{"compound": "LuTaO4", "space_group": "Cmmm", "experimental value": "LuTaO4 (P2/c): volume 11.92 Å³/atom (diffraction)", "method": "DFT (PBEsol)", "volume [Å³ per atom]": 12.8}
{"compound": "WRu2Al", "space_group": "Fm-3m", "method": "SevenNet-l3i5 (machine-learned potential)", "bulk modulus [GPa]": 245}
{"compound": "PtNi5Al2", "space_group": "R-3m", "system": "at 6 GPa", "method": "EAM (force field)", "volume [Å³ per atom]": 11.9}
{"compound": "PtCoGeSi", "space_group": "Pmn2_1", "method": "MACE-MPA-0 (machine-learned potential)", "remark": "without LO-TO splitting", "highest zone-center phonon frequency [cm⁻¹]": 413}
{"compound": "Ca3In2As4", "space_group": "Pnnm", "method": "DFT (PBEsol)", "volume [Å³ per atom]": 25.1}
{"compound": "PtNi3Ge2Si2", "space_group": "P4mm", "system": "-2% biaxial strain in the (001) plane", "method": "DFT (PBE)", "remark": "doubtful", "shortest distance from Pt to its first shell of neighbours [Å]": 2.470}
{"compound": "hexagonal WO3", "space_group": "P6/mmm", "experimental value": "WO3 (P21/c): formation enthalpy -201.45 kcal/mol (298 K, yellow form)", "method": "DFT (PBE)", "formation energy [eV per atom]": -2.14}
{"compound": "Sc3In2N5", "space_group": "R-3m", "system": "+3% biaxial strain in the (0001) plane", "method": "DFT (PBEsol)", "lattice constant a [Å]": 3.331, "lattice constant c [Å]": 38.27, "density [g/cm³]": 5.886, "mean distance to the nearest neighbour [Å]": 2.289, "shortest distance from In to its first shell of neighbours [Å]": 2.347, "longest distance from In to its first shell of neighbours [Å]": 2.349}